DFT results

At the DFT-r2SCAN level, AgCdTiZn [P4mm] shows a calculated band gap of 0.00 eV.
According to SG4, BiNbO4 (bismuth niobate) [C2/c] has a calculated band gap of 2.58 eV. In experiments on BiNbO4 (Pnna), the optical gap is 3.08 eV (at an unstated temperature, by diffuse reflectance, on a polycrystal).
At the WC level, In2GaPAs2 [I-4m2] shows a calculated band gap of 0.00 eV.
At the DFT-r2SCAN level, ordered Hf0.5Zr1.5Zn [P4mm] shows a ρλ product along [001] of 23.28 10⁻¹⁶ Ω m².
According to DFT-HSE06, Ta2Si (ditantalum silicide) [I4/mcm] (+1.5% isotropic strain within the (001) plane) (remark: without LO-TO splitting) has a highest-frequency Γ mode without LO–TO splitting of 454 cm-1.
According to DFT-r2SCAN, InAlB2N4 [Pm] has a B_0 of 241 GPa.
According to DFT-PBEsol, BeSe2Zn [P3m1] (uniaxially strained by -1.5% along [0001]) (remark: without LO-TO splitting) has a highest-frequency Γ mode without LO–TO splitting of 517 cm-1.
According to MACE-MPA-0 (machine-learned potential), CaB2GeO6 [R-3] has a ΔE_f of -2.55 eV/atom.